DFT results

Ge₅C₃ in P-43m, cubic / LDA / shear modulus (Hill average) 99.76 GPa / Young's modulus (Hill average) 242.6 GPa / elastic constant C11 241.8 GPa / elastic constant C12 92.76 GPa / elastic constant C44 121.3 GPa / Poisson's ratio (Hill average) 0.216
BiTe in P63/mmc / optB86b-vdW / density of states within about 0.4 eV of the Fermi level 0.642 states/eV per atom
Sr₂AuCuP₂ in P-6m2, hexagonal, in the Sr₂NiCuP₂ lattice / LAK / calculated band gap 0.0 eV
VHg₅Ag₂ in I4/mmm, tetragonal / HSEsol / calculated band gap 0.0 eV
La₈Pt₂Se₂TeS₃ in C2/m, monoclinic, (100) biaxial strain, ε = -2.25% / HISS / volume 27 Å³ per atom
MnZrO₃ in R3c, rhombohedral, (0001) biaxial strain, ε = +1.5% / HSE / calculated smallest direct gap 4.466 eV / largest spin moment on one atom 4.541 μB
Rb₂LaSbTe₃S in Pm, monoclinic / r2SCAN+D3(BJ)+SOC / energy of formation -1.3 eV per atom
In₂GaP₃ in C2/m, monoclinic / GGA-PBEsol / density of states within about 0.4 eV of the Fermi level 0.306 states/eV per atom
Ta₃Zr₂CN₄ in P3m1, trigonal, in the Ta₃Nb₂CN₄ lattice / r²SCAN / mean distance to the nearest neighbour 2.203 Å / mean distance from the Zr site to its 6 nearest neighbours 2.293 Å
SrMoS₃ in Pm-3m, cubic, 4.5 GPa / r2SCAN+SOC / density of states within about 0.2 eV of the Fermi level 0.469 states/eV per atom
MgPdAu₆ in I4/mmm, tetragonal, (001) biaxial strain, ε = -2.4% / TPSS / density of states within about 0.2 eV of the Fermi level 0.290 states/eV per atom / mean in-plane stress, positive in tension -3.247 GPa
Ti₂WMoCo₈ in P3m1, trigonal, 1.5 GPa / GGA-PBEsol / net moment 0.4 μB per atom
La₄FeCuCo₂Ge₈ in Cm, monoclinic / LDA / calculated band gap 0.0 eV
double perovskite Sr₂NiWO₆ in I4/m, tetragonal, -1% strain applied along the [001] axis / r²SCAN / volume 12 Å³ per atom [measured: unstrained Sr2NiWO6 (I4/m): volume 12.22 Å³/atom (diffraction)]
PtTi in P4/mmm, tetragonal / LDA (VWN) / density of states within about 0.4 eV of the Fermi level 0.980 states/eV per atom
Ge₄Sb₂Se₇ in R-3m, rhombohedral / AK13 / calculated band gap 0.7 eV
Zr₂Ti₂CN₃ in R3m, rhombohedral, +1.2% strain applied along the [0001] axis / r²SCAN / mean transverse strain -0.300 %
MnAl₂Ge in Cmcm, orthorhombic, (001)-layered antiferromagnetic order / GGA-PBEsol / largest spin moment on one atom 0.712 μB / energy relative to the ferromagnetic start -3.43 meV per Mn atom
Sc₈AsP₅S₂ in Immm, orthorhombic / HSEsol / volume 18 Å³ per atom
MgAgScSe₃ in Cm, monoclinic / r²SCAN / mean distance from the Sc site to its 4 nearest neighbours 2.576 Å
MgZn₂O₃ in P3m1, trigonal, +2.4% uniaxial deformation along [11-20], cell otherwise fixed / SevenNet-l3i5+D3(BJ) (machine-learned potential) / energy relative to the unstrained cell 4.073 meV/atom / uniaxial stress, positive in tension 4.454 GPa
Lu3S4 in C2/m / GGA-PBEsol / volume 22 Å³ per atom
L21 TiCu₂Al, in the TiIr₂Al lattice / r2SCAN+SOC / density of states within about 0.2 eV of the Fermi level 0.420 states/eV per atom
Ru₆AlSi in P4/mmm, tetragonal / LAK / density of states within about 0.2 eV of the Fermi level 1.532 states/eV per atom
GaB5P6 in P3m1 / HSEsol / density of states within about 0.4 eV of the Fermi level 0.045 states/eV per atom
LiBa₂Fe₂N₃ in C2/c, monoclinic / r²SCAN / volume 17 Å³ per atom
HfTi₂PdNi₃P₄ in Pm, monoclinic, in the HfTi₂PdNi₃As₄ lattice / GGA-PBEsol / density of states within about 0.4 eV of the Fermi level 0.431 states/eV per atom / shear modulus (Hill average) 66.34 GPa / Young's modulus (Hill average) 165.2 GPa / Poisson's ratio (Hill average) 0.245 / longitudinal speed of sound in a polycrystal 5.396 km/s / transverse speed of sound in a polycrystal 3.134 km/s
MoZn in I4/mmm, -1% biaxial strain in the (100) plane / GGA-PBEsol / volume 14 Å³ per atom
HfTi3C3Si in R3m, -0.5% uniaxial strain along [0001] / GGA-PBEsol / volume 12 Å³ per atom
RbHg₂ScTe₄ in I222, orthorhombic / r²SCAN / calculated smallest direct gap 1.843 eV
W₂Co₃Ag₃ in Amm2, orthorhombic / r²SCAN / energy of formation 0.7 eV per atom
Al2Co in I41/amd / SG4 / density of states within about 0.2 eV of the Fermi level 0.584 states/eV per atom